Simulation summary

* Ce9 Cu2 O20 (space group I4₁/a): r2SCAN+U (remark: the magnetic order is undecided) magnetic moment per atom 0.00 μB per atom
* Ba1 Cs5 Pd9 Se12 (space group Cm): r2SCAN atomic volume 29.2 Å^3/atom
* Bi3 Cl4 Mo1 Nb1 O8 (space group P2₁/m): r2SCAN+rVV10 compression modulus 50 GPa
* hafnium oxide (space group Pbca): HSE06 computed energy band gap 5.68 eV [experiment: HfO2 (phase not stated): band gap 5.6 eV]
* Al1 Co2 Ge1 (space group Fm3̄m): r2SCAN modulus of rigidity 96 GPa, modulus of elasticity in tension 247 GPa
* Au4 C3 Ti4 (space group P6̄m2): r2SCAN magnetic moment per atom 0.00 μB per atom
* In5 Rh3 Si1 Te1 (space group Fmm2): RPBE (remark: −1.25 eV and −1.12 eV on other faces) *CO adsorption energy ΔE from RPBE -1.42 eV
* Ca4 H12 Rh3 (space group Im3̄m): r2SCAN formation enthalpy -0.67 eV atom⁻¹
* Gd1 O28 Si8 Y7 (space group P1): r2SCAN density 4.28 g/cm^3, ΔE vs. competing phases 5 meV per atom, E_coh per atom 6.90 eV atom⁻¹
* Sc2Rh3Al9 (space group C2/c), (312) surface: r2SCAN specific surface energy 1.89 J m-2
* Ag1 Hg1 La1 O4 Sr1 (space group P2/m): HSE06 computed E_g^dir 3.62 eV, computed SOC-corrected band gap 3.44 eV
* Ba1 Cu4 K1 Na1 O8 (space group Pmmn): r2SCAN+U computed E_g^dir 1.54 eV
* Cd1 Pb1 Pd1 Pt1 (space group Cmcm): r2SCAN formation enthalpy -0.29 eV atom⁻¹
* Hf1 O7 Ta2 (space group Cm): HSE06 computed energy band gap 4.42 eV
* Ge1 S3 Si1 (space group P2₁/c), (100)-oriented surface: r2SCAN specific surface energy 0.03 J m-2
* O3 Sn1 Ta1 (space group Fd3̄m): r2SCAN density 7.85 g/cm^3, ΔE vs. competing phases 160 meV per atom, E_coh per atom 6.26 eV atom⁻¹, Fermi-level density of states 0.16 per eV per atom
* ZrCl4 (space group P21/c): r2SCAN+rVV10 density 2.91 g/cm^3, ΔE vs. competing phases 17 meV per atom, E_coh per atom 4.39 eV atom⁻¹ [experiment: ZrCl4 (P2/c): cohesive energy 4.28 eV per atom (heats of formation); ZrCl4 (phase not stated): density 2.8 g/cm³ (monoclinic)]
* C15 Hf8 Sc4 Ta4 (space group P2/m): r2SCAN magnetic moment per atom 0.00 μB per atom
* Y8ZrN11 (space group P4mm): r2SCAN atomic volume 14.9 Å^3/atom
* Cs1 Sc1 Te4 (space group P4/nbm), (110)-oriented surface: r2SCAN+rVV10 specific surface energy 0.37 J m-2
* copper(I) tetrabromoaluminate (space group Pnma): HSE06 computed E_g^dir 3.98 eV [experiment: CuAlBr4 (P-42c): optical gap 4.39 eV (powder, diffuse reflectance onset)]
* Nb2 O11 Sr6 (space group P1): r2SCAN+rVV10 modulus of rigidity 50 GPa, modulus of elasticity in tension 129 GPa
* Mn4 O24 Te4 Y2 Zn1 (space group P1̄): r2SCAN+U compression modulus 119 GPa
* SrCa2SnTe4 (space group R-3m): r2SCAN+rVV10 atomic volume 33.3 Å^3/atom